First-principles data

Within r2SCAN, for one domain at 0 K, RbNaSiO3 [P21, #4] is found to have a size of the longitudinal piezoelectric coefficient d along c of 0.0 pC/N.
Within PBEsol, Li4PdCd3 [I4/mmm, #139] is found to have a mean linear thermal expansion at 300 K in the full quasi-harmonic approximation by PBEsol of 56.1 10⁻⁶/K, a share of the other modes' expansion at 300 K that stiffening modes cancel, by PBEsol of 0.0 % and a product of the bulk modulus at 0 K and the squared mean linear expansion at 300 K by PBEsol of 59.4 J/(m³ K²).
Within DD-r2SCANH, Na4O(O2) [P2/m, #10] is found to have an excess of the least direct gap over the band gap by DD-r2SCANH of 0.02 eV.
Within PBEsol, LiCuBe2 [Fm-3m, #225] is found to have an energy of formation of 0.0 eV/atom.
Within PBE, Tc2BeB [Amm2] is found to have a volume of 10 Å³/atom.
Within HSE06, LiPb3BiO5 [Cm, #8] is found to have a theoretical band gap of 3.1 eV.
Measurements on AgI (P6mm) find a volume of 34.45 Å³/atom (diffraction). Within r2SCAN+D4, silver iodide [Pc, #7] is found to have a volume of 34 Å³/atom.
Within PBEsol, NaPtB [Pbam, #55] is found to have a density of 8.35 g/cm³ and a states at Fermi level of 0.22 per eV per atom.
Within HSE06+D3, GaAlSeS2 [Imm2] is found to have a net moment of 0.0 μB/atom.
RhPt2Bi3 [P3m1] was studied in r2SCAN+D4, where its density equals 13.23 g/cm³, its energy above competing phases equals 210 meV/atom and its states at Fermi level equals 0.45 per eV per atom.
Within PBEsol, MoTc2Si2 [I4mm] is found to have a density of 8.71 g/cm³ and a states at Fermi level of 0.70 per eV per atom.
YZnPO [R-3m] was studied in HSE06, where its theoretical least direct gap equals 2.10 eV.
MgGa [Pmma] was studied in r2SCAN, from the optical spectrum, where its plasma energy of the free electrons equals 7.34 eV.
Within r²SCAN, orthorhombic perovskite YGaO3 is found to have an energy of formation of -3.0 eV/atom.
Within HSE06, neodymium tantalate [P21, #4] (remark: 4f levels left out) is found to have a theoretical least direct gap of 5.03 eV.
Within r2SCAN+rVV10, SrGa2P2 [P63/mmc, #194] is found to have a hole mass in the heaviest direction of 0.37 mₑ, a holes' distance to the next band at their edge of 1.51 eV, an electrons' least distance to the next band, among the states near their edge of 0.00 eV, a holes' least distance to the next band, among the states near their edge of 1.38 eV, a mean mass of the heavier carrier of 0.34 mₑ and a contrast between the electrons' and the holes' directions of 25.9.
Ni3Be2Si4 [Pnnm, #58] was studied in r²SCAN, where its density equals 4.65 g/cm³, its cohesive energy equals 4.80 eV/atom and its states at Fermi level equals 0.307 per eV per atom.
Within r²SCAN, CsSb3O4I2 [P1, #1] is found to have a volume of 27 Å³/atom.
Within PBEsol, quasi-harmonic to first order, PaTaTc2 [Fm-3m, #225] is found to have a mean linear thermal expansion at 300 K by PBEsol of 6.0 10⁻⁶/K, a mean linear thermal expansion from 300 to 1000 K by PBEsol of 6.1 10⁻⁶/K and a mean Grüneisen parameter at 300 K by PBEsol of 1.60.
Within r²SCAN, NaIrSn4 [I4/mcm, #140] is found to have a net moment of 0.0 μB/atom.
Within r²SCAN, molybdenum(VI) oxide [Cc, #9] is found to have a hydrostatic piezoelectric coefficient of 18.0 pC/N, a largest piezoelectric shear coefficient of 351.9 pC/N and a largest coupling of a shear thickness vibration of 84.4 %.
cerium disulfide [Fm-3m, #225] was studied in r2SCAN, fully quasi-harmonic, where its mean linear thermal expansion at 300 K in the full quasi-harmonic approximation by r2SCAN equals 12.3 10⁻⁶/K.
Experiment gives CaUO4 (R-3m) a highest zone-centre phonon of 695 cm⁻¹ (powder, micro-Raman spectroscopy). Within r2SCAN+rVV10, rhombohedral calcium uranate (remark: without LO-TO splitting) is found to have a top optical phonon of 694 cm-1.
Within r²SCAN, SrGaGeH [P3m1] is found to have a theoretical Kane energy of the transition across the least direct gap of 15.53 eV and a theoretical height of the onset of absorption above the band gap of 0.18 eV.
Within r²SCAN, HgSi2O4 [F-43m, #216] is found to have a net moment of 0.0 μB/atom.
Li2TaVO6 [R3, #146] was studied in r²SCAN, where its energy of formation equals -2.7 eV/atom.
Na2SnSe3 [Cmc21, #36] was studied in the Bethe-Salpeter equation (on r2SCAN's bands), where its binding energy of the lowest singlet exciton by the Bethe-Salpeter equation equals 0.350 eV and its separation of the lowest singlet from the first that isn't dark equals 0.000 meV.
Within HSE06, KAcSn2O6 [Cm, #8] is found to have a theoretical band gap of 3.1 eV.
Within r2SCAN+rVV10, Rb2PdI2Br4 [I4/mmm, #139] is found to have an energy of formation of -1.1 eV/atom.
Within r²SCAN, LiMn2P2 [P-4m2] is found to have an energy of formation of -0.5 eV/atom.
Within r2SCAN+rVV10, averaged at 300 K, Fe2Ga2S5 [P-3m1, #164] is found to have a mean hole mass of 3.41 mₑ.
Mg3In2N [P-3m1, #164] was studied in r²SCAN, where its volume equals 20 Å³/atom.